DFT results

K1 Pd2 Te3 (space group R3̄m, #166) by a Pourbaix diagram (r²SCAN, with tabulated energies of ions and oxides) -> maximum fraction of atoms other than O and H dissolved or released as gas at pH 7 between −0.7 and 0.7 V 60 %, volume of O-bearing solid corrosion products normalised to the parent volume where the parent is least stable in the −0.7 to 0.7 V window at pH 7 0.0, maximum Pourbaix decomposition energy at pH 7 from −0.7 to 0.7 V 0.46 eV/atom
Bi2Cd2Se5 (space group P-3m1) by a Pourbaix diagram (r²SCAN+rVV10, with tabulated energies of ions and oxides) -> maximum fraction of atoms other than O and H dissolved or released as gas at pH 7 between −0.7 and 0.7 V 67 %, volume of O-bearing solid corrosion products normalised to the parent volume where the parent is least stable in the −0.7 to 0.7 V window at pH 7 0.0, maximum Pourbaix decomposition energy at pH 7 from −0.7 to 0.7 V 0.60 eV/atom
Bi4 Se3 Te3 (space group Pmn2₁, #31) by a Pourbaix diagram (r²SCAN+rVV10, with tabulated energies of ions and oxides) -> maximum fraction of atoms other than O and H dissolved or released as gas at pH 7 between −0.7 and 0.7 V 60 %, volume of O-bearing solid corrosion products normalised to the parent volume where the parent is least stable in the −0.7 to 0.7 V window at pH 7 0.7, maximum Pourbaix decomposition energy at pH 7 from −0.7 to 0.7 V 0.76 eV/atom
Ir4 Te9 Zn3 (space group R3, #146) by a Pourbaix diagram (r²SCAN, with tabulated energies of ions and oxides) -> maximum fraction of atoms other than O and H dissolved or released as gas at pH 7 between −0.7 and 0.7 V 75 %, volume of O-bearing solid corrosion products normalised to the parent volume where the parent is least stable in the −0.7 to 0.7 V window at pH 7 0.0, maximum Pourbaix decomposition energy at pH 7 from −0.7 to 0.7 V 0.68 eV/atom
Ba2 Bi2 O2 Se3 (space group C2/m, #12) by a Pourbaix diagram (r²SCAN+rVV10, with tabulated energies of ions and oxides) -> maximum fraction of atoms other than O and H dissolved or released as gas at pH 7 between −0.7 and 0.7 V 71 %, volume of O-bearing solid corrosion products normalised to the parent volume where the parent is least stable in the −0.7 to 0.7 V window at pH 7 0.0, maximum Pourbaix decomposition energy at pH 7 from −0.7 to 0.7 V 0.75 eV/atom
Hg3 Se4 Tl2 (space group C2/c, #15) by a Pourbaix diagram (r²SCAN+rVV10, with tabulated energies of ions and oxides) -> maximum fraction of atoms other than O and H dissolved or released as gas at pH 7 between −0.7 and 0.7 V 67 %, volume of O-bearing solid corrosion products normalised to the parent volume where the parent is least stable in the −0.7 to 0.7 V window at pH 7 0.0, maximum Pourbaix decomposition energy at pH 7 from −0.7 to 0.7 V 0.52 eV/atom
Cs2 Hg3 Se4 (space group Ibam, #72) by a Pourbaix diagram (r²SCAN+rVV10, with tabulated energies of ions and oxides) -> maximum fraction of atoms other than O and H dissolved or released as gas at pH 7 between −0.7 and 0.7 V 67 %, volume of O-bearing solid corrosion products normalised to the parent volume where the parent is least stable in the −0.7 to 0.7 V window at pH 7 0.0, maximum Pourbaix decomposition energy at pH 7 from −0.7 to 0.7 V 0.58 eV/atom
Cd3 Se2 Te2 Zn1 (space group Pc, #7) by a Pourbaix diagram (r²SCAN, with tabulated energies of ions and oxides) -> maximum fraction of atoms other than O and H dissolved or released as gas at pH 7 between −0.7 and 0.7 V 58 %, volume of O-bearing solid corrosion products normalised to the parent volume where the parent is least stable in the −0.7 to 0.7 V window at pH 7 0.6, maximum Pourbaix decomposition energy at pH 7 from −0.7 to 0.7 V 0.61 eV/atom